{"compound": "Sc5Si3", "space_group": "P63/mcm", "method": "r²SCAN+rVV10", "volume [Å³ per atom]": 20}
{"compound": "η-AuSn4", "space_group": "Ccce", "method": "AM05", "volume [Å³ per atom]": 25, "expt.": "AuSn4 (Aea2): volume 24.84 Å³/atom (diffraction)"}
{"compound": "aluminum oxide chloride", "space_group": "Pmmn", "method": "revTPSS", "remark": "it relaxed far from the starting structure", "volume [Å³ per atom]": 18, "expt.": "volume 16.71 Å³/atom (diffraction)"}
{"compound": "cubic Hf3N4", "space_group": "I-43d", "method": "RPBE", "volume [Å³ per atom]": 11, "expt.": "volume 10.75 Å³/atom (diffraction)"}
{"compound": "Li2ZnGe", "space_group": "F-43m", "method": "BLYP", "volume [Å³ per atom]": 15, "expt.": "volume 14.28 Å³/atom (diffraction)"}
{"compound": "chalcopyrite AgFeSe2", "method": "r²SCAN+D3", "volume [Å³ per atom]": 24}
{"compound": "farringtonite (tribasic magnesium phosphate)", "method": "revPBE", "volume [Å³ per atom]": 13, "expt.": "volume 12.24 Å³/atom (296 K, diffraction)"}
{"compound": "monoclinic germanium monophosphide", "space_group": "C2/m", "method": "AM05", "remark": "it relaxed far from the starting structure", "volume [Å³ per atom]": 32, "expt.": "volume 20.75 Å³/atom (90 K, diffraction)"}
{"compound": "wurtz-stannite Cu2CdSiS4", "method": "PBEsol", "volume [Å³ per atom]": 19, "expt.": "volume 19.24 Å³/atom (diffraction)"}
{"compound": "blue bronze K3Mo10O30", "method": "PBEsol", "volume [Å³ per atom]": 14, "expt.": "volume 14.08 Å³/atom (diffraction)"}
{"compound": "α-manganese monosulfide", "method": "r2SCAN", "volume [Å³ per atom]": 17, "expt.": "volume 17.82 Å³/atom (diffraction)"}
{"compound": "La2Ti2O7", "space_group": "P21", "method": "LDA", "volume [Å³ per atom]": 12, "expt.": "volume 12.65 Å³/atom (diffraction)"}